Computed values

The (100) face of Ag2CuSn [Pmn2_1] (6.9 Å thin film) was studied in DFT (LDA), where its density of states within about 0.2 eV of the Fermi energy equals 0.324 states/eV per atom.
The (100) face of TiTaSi4 [C2/m] (13.6 Å thin film) was studied in DFT-r2SCAN, where its density of states within about 0.2 eV of the Fermi energy equals 0.551 states/eV per atom.
Within DFT-PBE, the (010) face of FeNiB2 [Pmn2_1] (10.4 Å thin film) (remark: doubtful) is found to have a calculated band-gap energy of 0.00 eV.
A 2D slab of Hf4Zr2Se7S5 was studied in DFT-PBEsol, where its mean distance to the closest neighbouring atom equals 2.572 angstrom, its thickness d from the bottommost to the topmost atom equals 3.220 angstrom, its length of lattice vector a equals 7.353 angstrom, its unit-cell edge length b equals 9.699 angstrom, its average nearest-neighbor distance around S (CN = 3) equals 2.529 angstrom and its average nearest-neighbor distance around Se (CN = 3) equals 2.666 angstrom.
Within DFT-PBE, the (001) face of rutile-type CrO2 (7.3 Å thin film) is found to have a surface energy γ of 1.41 J m-2.
The (10-10) face of wurtzite SiC (13.4 Å layer with hydrogen surface passivation) was studied in DFT-PBE, where its conduction band minimum below the vacuum level equals 2.30 eV.
Within DFT-PBEsol, the (11-20) face of GaAlP2 [P3m1] (5.8 Å thin film) is found to have a mean distance to the closest neighbouring atom of 2.328 angstrom, a geometric slab thickness excluding atomic radii of 4.217 angstrom and a minimum distance between any two atoms of 2.296 angstrom.
Zn4SO3 [P3m1] was studied in MACE-MPA-0 (machine-learned potential) (remark: doubtful: the cell and its end members may not have kept one structure), where its energy of mixing ΔE_mix (reference states: ZnO and ZnS, both in space group P63mc) equals 95.65 meV per atom.
Within DFT (LDA), a 2D slab of Sb2S3 [P-3m1] (1 ML) is found to have a calculated band-gap energy of 0.67 eV. In experiments on bulk Sb2S3 (antimonite, Pnma), the band gap is 1.7 eV.
Within DFT-PBE, Ti5C2N3 [I4/mmm] is found to have a formation enthalpy of -1.47 eV atom⁻¹.
Within r2SCAN+D3(BJ), AlGaN2 [P-4m2] is found to have a calculated E_g (direct) of 3.325 eV.
Within DFT-PBEsol, the (100) face of AuCu [Pmmn] (7.0 Å thin film) is found to have a surface energy γ of 1.48 J m-2.
Within DFT-PBEsol, a neutral Ga-on-In antisite defect (Ga_{In}) in InGaN2 [R3m] (28-atom supercell, referenced to the pure elements) is found to have a formation enthalpy of -1.39 eV.
Within DFT-PBE, FePtAs [P-62m] is found to have a magnetic moment per atom of 0.92 μ_B/atom.
Within DFT-PBE, Sb substituting for Se (next to 3 Nb) in NbWS2Se2 [P3m1] (1 in 8) (remark: doubtful: it includes the strain energy of another functional's geometry) is found to have an energy of substitution of 1.53 eV.
The (001) face of PtSn4 [Ccce] (9.6 Å thin film) was studied in DFT-PBEsol, where its WF equals 4.39 eV. Experiment gives PtSn4 (orthorhombic PtSn4, Ccce) a work function of 4.7 eV (film, (010) face, photoemission secondary electron cut-off).